DFT results

Compound & Space group & Case & Method & Remark & Theoretical energy band gap [eV] & expt. \\
\hline
ordered Y$_{3}$Sc$_{0.5}$In$_{0.5}$N$_{4}$ & #12 & uniaxial [100] strain of +3% & SCAN & - & 0.90 & - \\
Mo2S3Se & P3m1 & +1% uniaxial strain along [1-100], other dimensions held & PBE+D3(BJ) & - & 0.69 & Mo2S3Se (alloy, P63/mmc): optical gap = 1.79 eV (1 layer, photoluminescence) \\
ordered AlP$_{0.5}$As$_{0.5}$ & #115 & - & HSE06@PBE & - & 1.91 & - \\
ordered Ga$_{0.5}$Al$_{0.5}$N & #156 & - & HSE06@PBE & - & 4.10 & - \\
Hf$_{2}$O$_{6}$PbSr & #123 & in the unit cell of SrPbTi$_{2}$O$_{6}$ & DFT-r2SCAN & - & 4.13 & - \\
Ti2W5 & Fmmm & -1% uniaxial strain along [100] & RPBE & - & 0.00 & - \\
AlGa$_{2}$N$_{3}$ & #186 & - & HSE06@PBE & - & 3.84 & AlGa2N3 (alloy, P63mc): band gap = 4.09 eV (film, photoluminescence peak) \\
AuPd$_{3}$ & #221 & in the unit cell of Cu$_{3}$Au & PBEsol+SOC & - & 0.00 & - \\
HgMnO$_{4}$Pb$_{2}$ & #123 & under 7.5 GPa & mBJ & - & 0.00 & - \\
NbSe$_{2}$ & - & freestanding sheet, isotropic in-plane strain of +0.5% & DFT-PBEsol & - & 0.00 & - \\
ordered Ge$_{0.5}$Si$_{2.5}$N$_{4}$ & #6 & - & PBE0 & - & 6.38 & - \\
AsB$_{6}$ & #166 & - & DFT (LDA) & - & 2.68 & band gap = 3.47 eV \\
bayerite AlH$_{3}$O$_{3}$ & - & - & PW91 & - & 5.62 & - \\
ordered Zr$_{0.5}$Hf$_{0.5}$S$_{2}$ & #59 & - & HSE06@PBE & - & 1.67 & - \\
ordered Hf$_{0.25}$Zr$_{0.75}$O$_{2}$ & #38 & biaxially strained by -1% in the (001) plane & HSE06@PBE & - & 6.26 & - \\
Ga2MoO6 & P42/mnm & - & DFT-PBE & - & 0.62 & - \\
Mo4S7Se & Pm & +2.25% uniaxial strain along [010] & GW (G₀W₀@PBE) & - & 1.09 & - \\
Ge$_{2}$La$_{2}$Mg & #127 & uniaxial [110] strain of -1% & DFT (LDA) & - & 0.00 & - \\
FeSb & #194 & - & rSCAN & doubtful & 0.00 & - \\
LuAu3Al7 & R-3c & +0.5% uniaxial strain along [11-20] & DFT-r2SCAN & - & 0.00 & - \\
Rb2ReF6 & P-3m1 & - & vdW-DF-C09 & - & 1.54 & - \\
ordered Sn$_{0.75}$Si$_{0.25}$C & #215 & - & DFT-PBEsol & - & 1.64 & - \\
NaCl-type BrRb & - & uniaxial [001] strain of -1% & r²SCAN+D3(BJ) & - & 4.97 & unstrained BrRb (Fm-3m): band gap = 7.2 eV \\
KO$_{12}$P$_{3}$Sn$_{4}$ & #161 & +2.4% equibiaxial strain in (0001), other strain components zero & revTPSS & doubtful: the cells may differ in a second way, such as a distortion that only some of them made, so their differences needn't come from the stated change & 4.07 & - \\
Co$_{2}$CuTa & #123 & - & WC & - & 0.00 & - \\
HfO$_{8}$SiSn$_{2}$ & #35 & in the unit cell of Sn$_{2}$GeSiO$_{8}$ & DFT-PBEsol & - & 2.74 & - \\
ordered MoSSe$_{0.5}$Te$_{0.5}$ & #156 & biaxially strained by +1.5% in the (0001) plane & GLLB-SC & - & 0.50 & - \\
Mg$_{5}$Pb & #155 & - & DFT-PBEsol & - & 0.00 & - \\
Pb3HfNb2O9 & Cmmm & -2.4% biaxial strain in the (001) plane & DFT-r2SCAN & - & 0.00 & - \\
NbO$_{8}$V$_{3}$ & #65 & +4.5% shear deformation between [001] and [100] & DFT-PBE & - & 0.00 & - \\
HfO$_{8}$Si$_{2}$Sn & #3 & +2% equibiaxial strain in (010), other strain components zero & PBE0@PBE & - & 5.48 & - \\
ordered GeSe$_{0.5}$Te$_{0.5}$ & - & freestanding sheet, isotropic in-plane strain of +1% & DFT (LDA) & - & 0.73 & - \\